Calculated properties

* Sn3ZrS8 [R-3m, No. 166], +1.5% equibiaxial strain in (0001): r²SCAN average electron effective mass 0.48 m0
* TeI2 [P42/mnm, No. 136]: rev-vdW-DF2 volume per atom 47.3 A^3/atom
* ordered AlTe0.5Se0.25S0.25 [Pm, No. 6], -0.5% equibiaxial strain in (100): PBE strain energy 0.236 meV per atom, average of the two in-plane principal stresses (tension taken as positive) -0.238 GPa
* NiCo3Fe4 [P4/mmm, No. 123], under +3.38% shear between [100] and [001]: PBEsol electronic DOS in a window of about ±0.2 eV centered on the Fermi energy 0.952 states/eV per atom, spin polarization near the Fermi level -69.08 %, max. atomic spin moment ms 2.759 μB, strain energy 5.465 meV per atom, shear stress τ 4.646 GPa
* SrVPb2 [I4/mmm]: optB88-vdW electronic DOS in a window of about ±0.2 eV centered on the Fermi energy 0.954 states/eV per atom
* ordered In0.5Ga0.5S [R3m, No. 160]: PET-OMat-S+D3(BJ) (machine-learned potential) (remark: without LO-TO splitting) highest optical phonon frequency at Γ 320 cm-1
* NbTaCN [P3m1, No. 156], +1.2% uniaxial deformation along [0001]: SCAN electronic DOS in a window of about ±0.2 eV centered on the Fermi energy 0.501 states/eV per atom, mean Fermi velocity ⟨vF⟩ 3.875 10⁵ m/s
* TiP-type MoC, lattice fixed to that of MoN: r²SCAN calculated energy band gap 0.00 eV [experiment: unstrained MoC (NaCl type, Fm-3m): band gap = 0 eV (a metal, no gap)]
* monoclinic NaOH [P21/m]: GW (G0W0@PBE) calculated smallest valence-to-conduction band gap at the same k-point 5.656 eV
* L12 Ag3Mg: optB88-vdW volume per atom 17.7 A^3/atom [experiment: volume = 17.34 Å³/atom (diffraction)]
* Hg2CaAs2 [I4/mmm, No. 139]: r²SCAN calculated energy band gap 0.00 eV
* LiNbO3-type MgSiO3, under biaxial strain of +2.4% in the (0001) plane, other dimensions fixed: RPBE direction-averaged hole mass mh (harmonic mean) 1.937 m0